Calculated properties

1. MoNi7 (P-6m2, #187), (0001) in-plane biaxial strain of -0.5%: r²SCAN density of states within about 0.2 eV of the Fermi level 1.087 states/eV per atom, energy relative to the unstrained cell 0.803 meV/atom, mean in-plane stress, positive in tension -2.344 GPa
2. ErCr2Ga2 (I4/mmm, #139): r²SCAN (remark: doubtful: it includes the strain energy of another functional's geometry) energy of formation -0.24 eV per atom
3. manganese(II) oxide (R-3m, #166), (0001) in-plane biaxial strain of -1.2%: GGA-PBEsol (remark: doubtful) mean in-plane stress, positive in tension -3.272 GPa
4. HfVS2Se2 (P-3m1, #164), at the lattice parameters of HfTaS2Se2: r²SCAN+SOC computed band gap 0.00 eV
5. ScGeIO6 (P312, #149), at the lattice parameters of ScPbIO6: MS-B86bl median energy of the optical transitions 6.090 eV
6. tin monoselenide (P2_1/m, #11), [100] axis strained uniaxially by -1%: SOGGA computed band gap 0.43 eV [observed: unstrained SnSe (orthorhombic, Pnma): band gap 0.9 eV]
7. ZrTiMoN3 (I4mm, #107): GGA-PBEsol computed band gap 0.00 eV
8. Na2InAlS4 (I-4, #82): GGA-PBEsol bulk modulus 32 GPa
9. gallium(III) oxide (Pnma, #62): PET-MAD-S 1.6 (machine-learned potential) volume 11.5 Å³ per atom [observed: Ga2O3 (C2/m): volume 10.44 Å³/atom (273 K, diffraction)]
10. hafnium silicon selenide (P4/nmm, #129): PET-OMAD-S (machine-learned potential) volume 17.6 Å³ per atom [observed: volume 18.27 Å³/atom (diffraction)]
11. Hf2TiS6 (P-31m, #162): r²SCAN+rVV10 shear modulus (Hill average) 28.26 GPa, Young's modulus (Hill average) 68.85 GPa, elastic constant C11 155.3 GPa, elastic constant C12 31.02 GPa, elastic constant C13 9.13 GPa
12. Mg6S2SeTe3 (P3m1, #156): PET-OMat-S (machine-learned potential) bulk modulus 40 GPa
13. Ba2ScBiTi2O9 (Cmmm, #65): r²SCAN volume 12.9 Å³ per atom
14. MoMnIr6 (P-6m2, #187): GGA-PBEsol (remark: not the ground state) volume 13.9 Å³ per atom
15. GaAl6BN8 (P3m1, #156): PET-OMat-S (machine-learned potential) bulk modulus 196 GPa
16. BaBi2O4 (R-3m): LDA (remark: doubtful: it includes the strain energy of another functional's geometry) energy of formation -1.83 eV per atom